GGA-PBEsol predicts that tetragonal V2C [#140] (in the V2B lattice) has a calculated bandgap energy of 0.00 eV. In the lab, unstrained VC0.5 (alloy, orthorhombic, Pbcn) shows a band gap of 0 eV (a metal, no gap).

GGA-PBEsol gives monoclinic Cs2Rb2AgAuP2 [#5] (strained +1.2% in shear between [010] and [100]) a calculated bandgap energy of 0.95 eV.

LDA predicts that tetragonal MnIr3 [#139] (two-up, one-down spin sequence) has a calculated bandgap energy of 0.00 eV.

WC gives GeF2 [P4/nmm] a calculated bandgap energy of 3.55 eV.

HSEsol predicts that monoclinic In3Ga3AsN5 [#6] has a calculated bandgap energy of 1.10 eV.

HSE gives tetragonal NiFe [#131] (initial structure: P42/mmc) a calculated bandgap energy of 0.00 eV.

HSE predicts that rhombohedral Nb3Ru4Al [#166] (in the Nb3Ru4In lattice) has a calculated bandgap energy of 0.00 eV.

sX-LDA gives rhombohedral GdAlH6 [#166] (in the PrAlH6 lattice) a calculated bandgap energy of 2.35 eV.

DD-RSH-CAM predicts that trigonal SrBi2O6 [#162] (pressure: 2.5 GPa) has a calculated bandgap energy of 4.10 eV. In experiments on SrBi2O6 (PbSb2O6 type, P-31m) at ambient pressure, the band gap is 1.93 eV.

GGA-PBEsol predicts that wolframite InTaO4 [#13] has a calculated bandgap energy of 3.60 eV.

HSE06+D3 gives cubic C4H12Br4FeAs [#216] a calculated bandgap energy of 3.23 eV.

GGA-PBEsol gives tetragonal HfNi2Si2 [#139] (uniaxial strain ε = -0.75% along [100]) a calculated bandgap energy of 0.00 eV.

HSE06+D3(BJ) gives PI5 [P4/nmm] (at 4 GPa) a calculated bandgap energy of 0.00 eV.

r²SCAN+rVV10 gives Hf2STe3 [P-3m1] a calculated bandgap energy of 0.00 eV.

r²SCAN predicts that tetragonal ScTi5Fe4Cu2 [#139] has a calculated bandgap energy of 0.00 eV.

r²SCAN gives rhombohedral NaSn2As2 [#166] (uniaxial strain ε = +1.5% along [1-100]) a calculated bandgap energy of 0.00 eV. Experiment gives unstrained NaSn2As2 (R-3m) a band gap of 0 eV (a metal, no gap).

r²SCAN gives Sc3Sb2Te [P63/mmc] (+2% uniaxial strain along [1-100], other dimensions held) a calculated bandgap energy of 0.00 eV.

vdW-DF2 predicts that trigonal BaCaRu2O6 [#156] has a calculated bandgap energy of 0.00 eV.

LDA (VWN) predicts that tetragonal Y3ZrRh4 [#123] (biaxially strained by +2% in the (001) plane) has a calculated bandgap energy of 0.00 eV.

GGA-PBEsol gives trigonal In6Ag2Ga [#164] (in the Mg6Ag2Ga lattice) a calculated bandgap energy of 0.00 eV.

SCAN gives tetragonal RhPdNi2Ga2 [#99] a calculated bandgap energy of 0.00 eV.

HLE16 gives triclinic CuS2C2O6F6 [#2] (ε = -1.5% along [010], all other strain components zero) (remark: doubtful: the gap is so narrow that the bands may be crossed or inverted) a calculated bandgap energy of 0.04 eV.

GGA-PBEsol predicts that hexagonal Au2InGa2 [#194] (uniaxial strain ε = +1% along [0001]) has a calculated bandgap energy of 0.00 eV.

GGA-PBEsol predicts that a free-standing 2D crystal of Nb2MoS6 has a calculated bandgap energy of 0.00 eV.